Calculated properties

Formula & Space group & System & Method & Result & observed \\
\hline
Ag1 Cu1 Ge1 Hg1 S4 & I4̄, No. 82 & As at the S position, 1 in every 16 substituted & PBEsol & substitution energy 1.13 eV & - \\
(112̄0)-oriented ordered Ba₀.₅Ca₀.₅S surface & P6₃/mmc, No. 194 & 4.2-Å-thick slab & HSE06 & mean nearest-neighbour (NN) spacing 2.760 Å; geometric slab thickness excluding atomic radii 2.296 Å; separation of the closest pair of atoms 2.686 Å & - \\
Rh1 Sn2 & I4/mcm, No. 140 & - & CHGNet 0.3.0 (machine-learned potential) & cell volume per atom 20.5 A^3/atom & volume 19.25 Å³/atom (diffraction) \\
Hg1 Sb2 & P3̄m1, No. 164 & neutral O interstitial, Sb-rich environment, 27 atoms per supercell & r²SCAN & E_form -0.96 eV & - \\